formula	symmetry	system	theory	result	expt.
hexagonal ZrTaSi (zirconium tantalum silicide)	P-62m	-	HSE06	density of states within about 0.2 eV of the Fermi level 0.772 states/eV per atom	-
hexagonal Mn6BSi2	P-62m	ferromagnetic order	SCAN	density of states within about 0.2 eV of the Fermi level 0.460 states/eV per atom; spin polarisation near the Fermi level -6.77 %; largest spin moment on one atom 3.077 μB	-
BaCaSeTe	R3m	-	r2SCAN	mean electron mass 0.40 electron masses	-
orthorhombic Pb5Sn2Se7 (lead tin selenide)	Immm	ordered, space group Immm, 29% unlike pairs	SOGGA11	volume 27.6 Å³ per atom	-
trigonal GePbC2	P3m1	-	r2SCAN	density 8.184 g/cm³; mean distance to the nearest neighbour 2.009 Å; lattice constant a 3.297 Å; lattice constant c 26.19 Å; mean distance from the Pb site to its first shell of neighbours 2.227 Å	-
monoclinic SrPbSCl2	P2/m	-	r2SCAN	calculated band gap 2.58 eV	-
MgRhNiIn	F-43m	-	PET-OMat-S (machine-learned potential)	bulk modulus 122 GPa	-
V2WNb2	R-3m	on the lattice of V2WMn2	LAK	density of states within about 0.2 eV of the Fermi level 0.881 states/eV per atom	-
TiPdGe	P-6m2	-	SevenNet-0 (machine-learned potential)	volume 15.3 Å³ per atom	TiPdGe (P-62m): volume 15.52 Å³/atom (293 K, diffraction)
scheelite-type potassium tetraoxotechnetate(VII)	-	-1.6% biaxial strain parallel to (001)	PBEsol	mean electron mass 2.49 electron masses	-
orthorhombic Y2TaN3O	Immm	-	HSE06	longest distance from Y to its first shell of neighbours 2.181 Å	-
scheelite-type CaMoO4	I41/a	+0.8% biaxial strain in the (100) plane	HSE06	lattice constant c 11.56 Å; density 4.168 g/cm³; mean distance to the nearest neighbour 1.883 Å; shortest distance from Ca to its first shell of neighbours 2.473 Å; longest distance from Ca to its first shell of neighbours 2.498 Å; strain normal to the (100) plane -0.596 %	unstrained CaMoO4 (powellite, tetragonal, I41/a): density 4.256 g/cm³ (X-ray); unstrained CaMoO4 (scheelite, I41/a): a = 5.226, c = 11.43 Å (298 K, X-ray diffraction)